[BEEF-vdW] cubic Laves phase NbCr2: volume = 14 Å³ per atom; vs experimental value: volume = 14.13 Å³/atom (diffraction)
[PBEsol] ThCr2Si2-type SrCo2Si2 (I4/mmm): volume = 16 Å³ per atom
[r2SCAN] RbMgRhH6 (F-43m): volume = 12 Å³ per atom
[HSE06] Na2TlNbO4 (I-42m): volume = 17 Å³ per atom
[r2SCAN] In4CN2O (I-42m): volume = 16 Å³ per atom
[r2SCAN] Mg2ZnO3 (P4/nmm): volume = 9 Å³ per atom
[PET-OMat-S (machine-learned potential)] Cr7Ir (I4/mmm): volume = 12 Å³ per atom
[PBEsol] PtNiSi (F-43m): volume = 14 Å³ per atom
[optB88-vdW] SiSH2 (Cm): volume = 18 Å³ per atom
[LDA] Cd2SnS2Te (P3m1): volume = 22 Å³ per atom
[rSCAN] Ba3CaAu (Pm-3m): volume = 55 Å³ per atom
[mBEEF] CdScAsSe (R3m): volume = 29 Å³ per atom
[PET-OMAD-S (machine-learned potential)] HgGa4P4S (R3m): volume = 21 Å³ per atom
[HSE06] Zr2VRh (P4/mmm): volume = 18 Å³ per atom
[vdW-DF3-opt2] In4TeSeS2 (R3m): volume = 29 Å³ per atom
[PET-OMat-S (machine-learned potential)] ScAgSe2 (P2/m): volume = 24 Å³ per atom